Simulation summary

Task: estimate the DFT (r2SCAN) result for trigonal Pb6S5Se (P-3m1, trigonal) ((0001)-plane biaxial strain: +3%).
Answer: effective mass of electrons 0.18 mₑ

Task: estimate the SevenNet-l3i5 (machine-learned potential) result for orthorhombic GeTeO4 (Cmmm, orthorhombic).
Answer: lowest q = 0 optical phonon frequency ν_opt (minus sign if imaginary) 48.31 cm-1

Q: What does GLLB-SC give for kesterite-type MgCu2SnS4 ([001] axis strained uniaxially by +0.75%)?
A: The directional harmonic mean hole mass ⟨1/mh*⟩⁻¹ is 0.447 mₑ.

Q: What does DFT (PBEsol) give for Cu3Mn (Pmmm) (on the lattice of Cu3Zn)?
A: The mean nearest-neighbor separation is 2.529 Å and the avg. NN distance at the Mn site (12 neighbors) is 2.570 Å.

Task: estimate the LDA (VWN) result for 4H-silicon carbide.
Answer: effective mass of electrons 0.36 mₑ
Measurements on it find an electron mass of 0.36 m_e (4H, conductivity).

Q: What does DFT (r2SCAN) give for TiTaNbN3 (Imm2) (+3.6% biaxial strain in the (010) plane, other dimensions held)?
A: The mean nearest-neighbor separation is 2.157 Å, the shortest Ta–X distance (X in the first shell) is 2.186 Å and the maximum first-shell bond length around tantalum is 2.240 Å.

Q: What does DFT (PBEsol) give for inverse trirutile Mn2TeO6 (P42/mnm, tetragonal) (remark: doubtful)?
A: The N(E) within ~0.4 eV of EF is 0.232 states/eV per atom and the spin polarization ratio near the Fermi energy is 2.98 %.

Q: What does SevenNet-0 (machine-learned potential) give for nickeline (NiAs) (P63/mmc) (-2.4% biaxial strain in the (0001) plane)?
A: The cell volume per atom is 14.1 Å³ per atom.
As measured, unstrained NiAs (P63/mmc) has a volume of 14.07 Å³/atom (diffraction).

Task: estimate the MACE-MPA-0 (machine-learned potential) result for orthorhombic CuGaAsBr (I212121, orthorhombic) (remark: without LO-TO splitting).
Answer: ω_max(Γ) 248 cm-1

Task: estimate the PBE+U result for orthorhombic CaMnSiO4 (Pnma, orthorhombic).
Answer: a-axis lattice constant 11.30 Å, unit cell dimension b 6.555 Å and c-axis lattice parameter 4.984 Å
Measurements on it find b = 6.51 Å (Weissenberg X-ray diffraction, on the paper's own axes).

Task: estimate the PET-OMat-S (machine-learned potential) result for orthorhombic PbSnSSe (Pmm2, orthorhombic) ([001] axis strained uniaxially by -4.5%).
Answer: elastic strain energy 5.621 meV/atom and uniaxial stress (tension positive) -1.417 GPa

Q: What does hybrid DFT (HSE06) give for tetragonal ordered Hg0.5Zn0.5Se (P-4m2, tetragonal)?
A: The theoretical Eg is 0.92 eV.